{"compound": "B2 RuTi", "method": "PBEsol", "lattice constant a [Å]": 3.044, "density [g/cm³]": 8.769, "mean distance to the nearest neighbour [Å]": 2.636, "shortest distance from Ru to its first shell of neighbours [Å]": 2.636, "longest distance from Ru to its first shell of neighbours [Å]": 2.636, "expt.": "a = 3.06 Å (CsCl type)"}
{"compound": "ordered Sn₀.₅Ge₀.₅", "space_group": "C2/m", "system": "+3% biaxial strain in the (010) plane", "method": "PBEsol", "lattice constant a [Å]": 6.314, "lattice constant b [Å]": 5.326, "lattice constant c [Å]": 6.192, "density [g/cm³]": 6.954, "mean distance to the nearest neighbour [Å]": 2.733, "shortest distance from Sn to its first shell of neighbours [Å]": 2.832}
{"compound": "SnSSe", "system": "freestanding sheet", "method": "LDA", "lattice constant a [Å]": 3.691, "lattice constant b [Å]": 6.377, "mean distance to the nearest neighbour [Å]": 2.592, "height between the outermost atoms [Å]": 3.197}
{"compound": "V₂NiO₆", "space_group": "P1̄", "system": "+1% uniaxial strain along [001]", "method": "PBEsol", "lattice constant a [Å]": 4.730, "lattice constant b [Å]": 7.041, "lattice constant c [Å]": 8.774, "density [g/cm³]": 4.493, "mean distance to the nearest neighbour [Å]": 1.727, "shortest distance from V to its first shell of neighbours [Å]": 1.626, "expt.": "V2NiO6 (P-1): a = 4.791, b = 7.13, c = 8.825 Å (powder X-ray diffraction, on the paper's own axes)"}
{"compound": "VAuNa₄O₅", "space_group": "Cmcm", "method": "PBE+U", "lattice constant a [Å]": 9.703, "lattice constant b [Å]": 5.848, "lattice constant c [Å]": 10.84}
{"compound": "MoSeTe", "system": "freestanding sheet", "method": "PBEsol", "lattice constant a [Å]": 3.305, "lattice constant b [Å]": 5.999, "mean distance to the nearest neighbour [Å]": 2.615, "height between the outermost atoms [Å]": 4.178, "shortest distance from Se to its first shell of neighbours [Å]": 2.571, "longest distance from Se to its first shell of neighbours [Å]": 2.612}
{"compound": "Ru₂TaTi", "space_group": "P4/mmm", "system": "-1% uniaxial strain along [001]", "method": "PBE", "lattice constant a [Å]": 3.126, "lattice constant c [Å]": 6.247, "density [g/cm³]": 11.73, "mean distance to the nearest neighbour [Å]": 2.693, "shortest distance from Ru to its first shell of neighbours [Å]": 2.680, "longest distance from Ru to its first shell of neighbours [Å]": 3.214}
{"compound": "ordered TiSi₀.₇₅Ge₀.₂₅", "space_group": "P2/m", "system": "+1.6% uniaxial strain along [001]", "method": "PBEsol", "lattice constant a [Å]": 4.268, "lattice constant b [Å]": 3.593, "lattice constant c [Å]": 7.661, "density [g/cm³]": 4.935, "mean distance to the nearest neighbour [Å]": 2.614, "shortest distance from Ge to its first shell of neighbours [Å]": 2.659}
{"compound": "RuZrSi", "space_group": "P6̄2m", "system": "-3% biaxial strain in the (0001) plane", "method": "PBE", "lattice constant a [Å]": 6.501, "lattice constant c [Å]": 3.838, "density [g/cm³]": 7.816, "mean distance to the nearest neighbour [Å]": 2.574, "shortest distance from Ru to its first shell of neighbours [Å]": 2.491, "longest distance from Ru to its first shell of neighbours [Å]": 3.068, "expt.": "unstrained RuZrSi (Fe2P type, P-62m): a = 6.684, c = 3.672 Å (298 K)"}
{"compound": "ordered Ni₂In₁.₅Al₁.₅", "space_group": "P2/m", "system": "-2.4% uniaxial strain along [100]", "method": "PBE", "lattice constant a [Å]": 5.047, "lattice constant b [Å]": 4.225, "lattice constant c [Å]": 7.450, "density [g/cm³]": 6.901, "mean distance to the nearest neighbour [Å]": 2.470, "shortest distance from Ni to its first shell of neighbours [Å]": 2.411}
{"compound": "ordered Sc₀.₂₅In₀.₇₅N", "space_group": "P3m1", "system": "-1.6% biaxial strain in the (0001) plane", "method": "PBEsol", "lattice constant a [Å]": 3.472, "lattice constant c [Å]": 11.35, "density [g/cm³]": 6.241, "mean distance to the nearest neighbour [Å]": 2.115, "shortest distance from N to its first shell of neighbours [Å]": 2.080, "longest distance from N to its first shell of neighbours [Å]": 2.161}
{"compound": "Sn₃HfS₂Se₆", "space_group": "P3m1", "method": "PBE+D3(BJ)", "lattice constant a [Å]": 3.768, "lattice constant c [Å]": 23.98, "density [g/cm³]": 6.039, "mean distance to the nearest neighbour [Å]": 2.668}
{"compound": "NbTaLiNaO₆", "space_group": "R3", "method": "PBEsol", "lattice constant a [Å]": 5.326, "lattice constant c [Å]": 13.74, "density [g/cm³]": 5.900, "mean distance to the nearest neighbour [Å]": 1.968}
{"compound": "Sc₂YN₃", "space_group": "P3̄m1", "system": "-0.5% biaxial strain in the (0001) plane", "method": "PBEsol", "lattice constant a [Å]": 3.240, "lattice constant c [Å]": 15.99, "density [g/cm³]": 5.046, "mean distance to the nearest neighbour [Å]": 2.281, "shortest distance from Y to its first shell of neighbours [Å]": 2.361, "longest distance from Y to its first shell of neighbours [Å]": 2.361}
{"compound": "Al₂Ga₃InN₆", "space_group": "Cm", "method": "PBEsol", "lattice constant a [Å]": 16.78, "lattice constant b [Å]": 3.207, "lattice constant c [Å]": 5.206, "density [g/cm³]": 5.479, "mean distance to the nearest neighbour [Å]": 1.927, "β of the conventional cell [°]": 90.24}
{"compound": "PbTiO3", "space_group": "I4/mcm", "system": "at 8 GPa", "method": "PBE", "lattice constant a [Å]": 5.524, "lattice constant c [Å]": 7.849, "density [g/cm³]": 8.403, "mean distance to the nearest neighbour [Å]": 2.101, "shortest distance from O to its first shell of neighbours [Å]": 1.959, "longest distance from O to its first shell of neighbours [Å]": 1.962, "expt.": "PbTiO3 (macedonite, tetragonal perovskite, P4mm) at ambient pressure: density = 7.82 g/cm³"}